{"formula": "Ti2YN3", "sg": "I4/mmm", "case": "at p = 4.5 GPa", "xc": "DFT (r2SCAN)", "lattice parameter a [Å]": 3.170, "c-axis length [Å]": 13.21, "mass density [g/cm^3]": 5.672, "average nearest-neighbor distance [Å]": 2.078, "minimum first-shell distance around Y [Å]": 2.242, "distance from Y to its farthest first-shell neighbor [Å]": 2.330}
{"formula": "CdBeGe2As4", "sg": "I-4", "case": "under uniaxial strain of -1% in the [001] direction", "xc": "DFT (r2SCAN)", "remark": "without LO-TO splitting", "highest-frequency Γ mode without LO–TO splitting [cm-1]": 470}
{"formula": "InPd2Hf", "sg": "Fm-3m", "xc": "hybrid DFT (HSE06)", "frequency of the lowest Γ-point optical mode (negative values denote imaginary frequencies) [cm-1]": 82.92}
{"formula": "Al3Ru", "sg": "Cmcm", "case": "in the unit cell of NiAl3", "xc": "DFT (PBEsol)", "calculated electronic band gap [eV]": 0.00}
{"formula": "Heusler SnCo2Hf", "xc": "hybrid DFT (HSE06)", "total magnetic moment per atom [μ_B/atom]": 0.52, "measured": "saturation moment per atom = 0.393 μB (Heusler)"}
{"formula": "Al3PtMg3Si2", "sg": "P-62m", "xc": "DFT (PBEsol)", "density of states within about 0.2 eV of the Fermi energy [states/eV per atom]": 0.216, "modulus of rigidity (Hill average) [GPa]": 49.20, "E_Hill [GPa]": 125.2, "elastic constant C11 [GPa]": 158.5, "elastic constant C12 [GPa]": 50.22, "elastic constant C13 [GPa]": 65.03}
{"formula": "2H-Ge", "case": "+2.4% biaxial strain parallel to (11-20), zero out-of-plane strain", "xc": "GFN1-xTB (tight binding)", "remark": "without LO-TO splitting", "highest-frequency Γ mode without LO–TO splitting [cm-1]": 218, "measured": "unstrained Ge (4-layer polytype, P63/mmc): highest zone-centre phonon = 299 cm⁻¹ (powder, Raman)"}
{"formula": "CaMg3O4", "sg": "Cmmm", "xc": "DFT (r2SCAN)", "average volume per atom [Å^3/atom]": 10.4}
{"formula": "Ti3Zn2Sn", "sg": "P4/mmm", "case": "on the lattice of Ti3Zn2Ga", "xc": "SevenNet-0 (machine-learned potential)", "frequency of the lowest Γ-point optical mode (negative values denote imaginary frequencies) [cm-1]": 94.57}
{"formula": "FeInCu2Se4", "sg": "I-42m", "xc": "PET-OMat-S (machine-learned potential)", "ΔH_f [eV/atom]": -0.30}
{"formula": "cubic perovskite BaMoO3", "sg": "Pm-3m", "xc": "HSE12s+SOC", "density of states within about 0.2 eV of the Fermi energy [states/eV per atom]": 0.327}
{"formula": "NiSnGe", "sg": "F-43m", "xc": "DFT (PBEsol)", "Debye temperature from elastic wave velocities [K]": 250.6}
{"formula": "VS2", "sg": "R-3m", "xc": "vdW-DF2", "density of states within about 0.4 eV of the Fermi energy [states/eV per atom]": 0.790, "spin polarisation near the Fermi level [%]": 50.32, "largest local spin magnetic moment μ_spin [μB]": 0.978}
{"formula": "Sn2VSe4Te2", "sg": "C2/m", "case": "in the unit cell of VPt2Se4Te2", "xc": "rVV10", "density of states within about 0.2 eV of the Fermi energy [states/eV per atom]": 0.643, "spin polarisation near the Fermi level [%]": 20.01, "largest local spin magnetic moment μ_spin [μB]": 1.403}
{"formula": "SnBaN2", "sg": "I-42d", "xc": "DFT (PBEsol)", "electron effective mass [mₑ]": 0.28}
{"formula": "Ti3TaSi2Ge2", "sg": "Pm", "xc": "SevenNet-0 (machine-learned potential)", "modulus of rigidity (Hill average) [GPa]": 46.91, "E_Hill [GPa]": 124.8, "Poisson's ratio (Voigt–Reuss–Hill average)": 0.330, "longitudinal wave speed c_L in a polycrystal [km/s]": 5.127, "shear sound speed (polycrystalline) [km/s]": 2.585, "Debye temperature from elastic wave velocities [K]": 345.7}